Q: What does AM05 give for CuO (copper(II) oxide) in No. 131 ([110] axis strained uniaxially by -1%) (remark: without LO-TO splitting)?
A: The top zone-centre optical mode is 547 1/cm.
Experimentally, unstrained CuO (monoclinic (tenorite), C2/c) has a highest zone-centre phonon of 625 cm⁻¹ (powder, 300 K, Raman spectroscopy).

Q: What does DFT (PBEsol) give for HgZnSeTe in R3m (on the lattice of CdZnSeTe) (remark: without LO-TO splitting)?
A: The top zone-centre optical mode is 184 1/cm.